crystal, symmetry, system, observed, functional, remark, result
Au₅CuSn₂, Pmm2, -, -, rev-vdW-DF2, doubtful: it includes the strain energy of another functional's geometry, enthalpy of formation -0.06 eV per atom
LiMg₁₄SbO₁₆, P4/mmm, +1.5% biaxial strain in the (110) plane, -, PET-OMAD-S (machine-learned potential), -, V/N 10.1 Å³/atom
Pb₃Ge₅, Pm, -, -, PET-OMAD-S (machine-learned potential), -, enthalpy of formation 0.19 eV per atom
NbMo₂, P3̄m1, -, -, PET-OMAD-S (machine-learned potential), -, softest optical mode frequency at q = 0 (negative if unstable) 189.4 cm-1
InSbPAs, Pmm2, on the lattice of InGaPAs, -, PET-OMAD-S (machine-learned potential), without LO-TO splitting, highest optical phonon frequency at Γ 347 cm-1
Li₂PtCd, F4̄3m, on the lattice of Li2PtGa, -, DFT (PBE), -, average DOS within approximately ±0.2 eV of the Fermi level 0.280 states/eV per atom; Fermi velocity averaged over the Fermi surface 8.669 10⁵ m/s; c11 126.5 GPa; c12 129.3 GPa; c44 41.40 GPa
Sc₇InN₈, P2/m, -, -, DFT (PBE), doubtful, CBM effective mass 0.27 m_0
CdZnSeTe, P3m1, +0.8% uniaxial strain along [11-20], -, DFT (PBEsol), -, softest optical mode frequency at q = 0 (negative if unstable) 36.99 cm-1
LaScCr2O6, R3, at 5 GPa, -, hybrid DFT (HSE06), -, total magnetic moment per atom 0.00 Bohr magnetons per atom
BiGaSe₂Te, R3m, -, -, vdW-DF-C09, doubtful: it includes the strain energy of another functional's geometry, enthalpy of formation -0.33 eV per atom
wurtzite cadmium telluride, -, -, "CdTe (wurtzite, P63mc): band gap = 1.53 eV (nanostructure, micro-photoluminescence)", PBE0@PBE, -, calculated smallest valence-to-conduction band gap at the same k-point 2.242 eV
La2ScFeO6, P-6m2, -, -, hybrid DFT (HSE06), not the ground state, total magnetic moment per atom 0.50 Bohr magnetons per atom
WTi₃O₈, C2/m, +1% biaxial strain in the (001) plane, -, DFT (LDA), doubtful, V/N 10.4 Å³/atom
B27 iron monoboride, -, +2% biaxial strain in the (001) plane, "unstrained FeB (Pnma): saturation moment per atom = 0.549 μB (powder, magnetometry)", RPBE, -, total magnetic moment per atom 0.61 Bohr magnetons per atom
ZnSnO₃ (zinc metastannate), C2/m, +1.5% shear strain between [100] and [010], -, DFT (PBE), doubtful, hole conductivity effective mass (directional harmonic mean) 3.040 m_0
Na₄PbO₃, Cc, -, -, DFT (LDA), -, CBM effective mass 1.69 m_0